{"compound": "F2 O2 Sr2", "space_group": "No. 12", "method": "r2SCAN+rVV10", "bulk modulus [GPa]": 80}
{"compound": "scandium hafnium silicide ScHfSi2", "space_group": "No. 38", "method": "r2SCAN meta-GGA", "bulk modulus [GPa]": 132}
{"compound": "cubic TaC", "method": "r2SCAN meta-GGA", "mean linear thermal expansion coefficient at 300 K within the full quasi-harmonic approximation (r2SCAN) [10⁻⁶/K]": 6.2, "fraction of the positive contribution to thermal expansion canceled by modes with negative Grüneisen parameters at 300 K (r2SCAN) [%]": 0.00, "experiment": "linear thermal expansion coefficient = 6.3 10⁻⁶/K (mean)"}
{"compound": "inverse spinel CoFe2O4", "space_group": "No. 74", "method": "r2SCAN+U", "formation energy from the elements [eV atom⁻¹]": -1.6, "experiment": "CoFe2O4 (Fd-3m): formation enthalpy = -1089 kJ/mol (298 K, Kubaschewski's thermochemical tables)"}